When GaAl2 [P-3m1] (+2.4% biaxial strain in the (0001) plane) is calculated with BLYP, the N(E) within ~0.2 eV of E_F is 0.393 states/eV per atom and the Fermi velocity averaged over the Fermi surface is 13.35 10⁵ m/s.
We ran rigid-ion Morse (force field) on BaZrSi3O9 [P-6c2] (-3% biaxial strain in the (0001) plane) and found that its E_strain is 12.60 meV per atom and its half-trace of the in-plane stress tensor (compression negative) is -4.697 GPa.
When α-germanium nitride (-1.5% biaxial strain in the (11-20) plane) is calculated with PBEsol, the half-trace of the in-plane stress tensor (compression negative) is -5.014 GPa.
We ran SevenNet-0 (machine-learned potential) on yttrium orthoaluminate [R-3, No. 148] and found that its V/N is 11.6 Å^3/atom. In experiments on YAlO3 (P63/mmc), the volume is 12.34 Å³/atom (diffraction).